cubic sodium wolframate; HSE06; formation energy per atom -2.2 eV per atom [observed: formation enthalpy -1543.9 kJ/mol]
PbAlO(BO3) (space group Pnma, #62); optB86b-vdW; calculated direct band gap 2.94 eV
In4(P2S6)3 (space group P2_1/c, #14); PBE0; formation energy per atom -0.5 eV per atom
pyrite-type nickel diselenide (space group Pa-3, #205); r²SCANh; calculated direct band gap 1.73 eV
hexagonal ReB2 (space group P63/mmc); rVV10; lattice constant a 2.925 angstrom; lattice parameter c 7.542 angstrom [observed: a = 2.9, c = 7.476 Å (powder X-ray diffraction)]
scacchite (MnCl2) (space group R-3m); r²SCAN+U+rVV10; lattice constant a 3.692 angstrom; lattice parameter c 17.426 angstrom [observed: a = 3.686 Å (CdCl2 type)]
indium trifluoride (space group R-3c, #167), on the r2SCAN structure; G0W0 from r²SCAN; calculated bandgap energy 8.5 eV [observed: band gap 8.2 eV]
fluorite-type AuGa2; r²SCANh; formation energy per atom -0.2 eV per atom